Calculated properties

- HfTiVN3 in P3m1, #156, -1.6% biaxial strain in the (10-10) plane: GGA-PBEsol D(E) averaged from about 0.2 eV below to about 0.2 eV above EF 0.476 states/eV per atom, E_strained − E_unstrained 9.262 meV per atom, average in-plane normal stress (+ tensile, − compressive) -9.416 GPa
- Co2MoVAs4 in P-6m2, #187, on the lattice of Co2MoVP4: GGA-PBE D(E) averaged from about 0.2 eV below to about 0.2 eV above EF 0.406 states/eV per atom
- Ge2InSbTe5 in R3m, #160: revTPSS (remark: doubtful) D(E) averaged from about 0.2 eV below to about 0.2 eV above EF 0.238 states/eV per atom
- CaCo2P2 in I4/mmm, #139: PBE+D2 D(E) averaged from about 0.2 eV below to about 0.2 eV above EF 0.566 states/eV per atom, spin polarisation of the electronic states near the Fermi level 29.54 %, largest on-site spin moment 0.543 Bohr magnetons; vs lab value: ordered moment 0.35 μB (single crystal, for Co, 4.2 K, zero-field 59Co NMR)
- CuGaO2 in Cmmm, #65, started as Cmmm (form 1): r2SCAN+rVV10 (remark: doubtful) D(E) averaged from about 0.2 eV below to about 0.2 eV above EF 0.212 states/eV per atom
- AuAg2Sb3 in Fmm2, #42: GGA-PBEsol D(E) averaged from about 0.2 eV below to about 0.2 eV above EF 0.437 states/eV per atom
- HfSi3C2Ge2 in P3m1: rVV10 D(E) averaged from about 0.2 eV below to about 0.2 eV above EF 0.324 states/eV per atom
- Pt2NiGe2 in Amm2, #38: r²SCAN D(E) averaged from about 0.2 eV below to about 0.2 eV above EF 0.414 states/eV per atom